Simulation summary

With GGA-PBEsol, we obtain for B2 cobalt aluminide ((111) plane strained biaxially by +0.75%) a volume of 11.4 Å³ per atom. With GGA-PBEsol, we obtain for carbon (C) (Fd-3m) ([001] axis strained uniaxially by +0.8%) a volume of 5.7 Å³ per atom. Experiment gives unstrained C (Fd-3m) a volume of 5.67 Å³/atom (diffraction). With LDA, we obtain for A15 Mo3Ge a volume of 14.6 Å³ per atom. Calculations on CuAu-ordered Ga0.5Al0.5N ((001) plane strained biaxially by +1%) with r²SCAN+rVV10 yield a volume of 11.0 Å³ per atom.